GaLa3C in No. 221 by r²SCAN => ΔHf -0.35 eV per atom
Bi2Ca3Te6 in No. 166 by r²SCAN => ΔHf -1.16 eV per atom
Ru5MnTi6 in No. 71 by r²SCAN => ΔHf -0.73 eV per atom
Ni2Si (dinickel silicide) in No. 139 by r²SCAN => ΔHf -0.38 eV per atom; vs observed: Ni2Si (anti-PbCl2 type, low-temperature form, Pnma): formation enthalpy = -132 kJ/mol (298 K)
Rb3W2N5 in I41 by r²SCAN => ΔHf -0.62 eV per atom
USnTe4 in Cmc21 by r²SCAN+rVV10 => ΔHf -0.60 eV per atom
CdHgO2 in No. 12 by r²SCANh => ΔHf -0.83 eV per atom
CuY3O6 in No. 2 by r²SCAN => ΔHf -3.07 eV per atom
BiMgO3 in P21/c by r²SCAN => ΔHf -1.74 eV per atom
CdMgO2 in No. 166 by HSE => ΔHf -1.86 eV per atom
MoLi2Br6 in No. 148 by r²SCAN+rVV10 => ΔHf -1.14 eV per atom
GeSb4Te4 in No. 164 by r²SCAN+rVV10 => ΔHf -0.07 eV per atom
ScAsS in No. 129 by r²SCAN => ΔHf -1.52 eV per atom
ThOTe (thorium oxide telluride) in No. 129 by r²SCAN => ΔHf -2.90 eV per atom
Au3La in No. 194 by r²SCAN => ΔHf -0.74 eV per atom
alpha-TeO2 in P41212 by r²SCAN+U+rVV10 => ΔHf -1.16 eV per atom; vs observed: formation enthalpy = -322.7 kJ/mol, or -1.115 eV/atom (298.15 K)
Sn3GaHf5 in No. 193 by r²SCAN => ΔHf -0.53 eV per atom
HgCuAgGeTe4 in No. 82 by HSE06+D3 => ΔHf -0.12 eV per atom
Ni2CdTeO6 in No. 146 by r²SCAN => ΔHf -1.21 eV per atom
distorted infinite-layer FeCaO2 by HSE => ΔHf -2.27 eV per atom
BeCd4Se5 in No. 82 by HSEsol => ΔHf -0.76 eV per atom
cuprite-type aurous oxide by r²SCAN => ΔHf 0.06 eV per atom
AuPt31S32 in No. 71 by r²SCAN => ΔHf -0.53 eV per atom
Li4OI2 in No. 139 by r²SCAN+D4 => ΔHf -1.62 eV per atom
LiTi63 in Fmm2 by r²SCAN => ΔHf 0.03 eV per atom
BiScTeO6 in P-31c by r²SCAN+rVV10 => ΔHf -2.04 eV per atom
LiTaF6 (lithium hexafluorotantalate) in No. 148 by r²SCAN+rVV10 => ΔHf -3.51 eV per atom
K2BaBi3O9 in P-3m1 by r²SCAN => ΔHf -1.53 eV per atom
Sn3CuBa2 in No. 69 by r²SCAN => ΔHf -0.63 eV per atom
Rh2Ba5 in No. 15 by r²SCAN => ΔHf -0.18 eV per atom
Sc5AsS4 in Immm by r²SCAN => ΔHf -2.01 eV per atom
L12 Pt3Ti in No. 221 by r²SCAN => ΔHf -0.92 eV per atom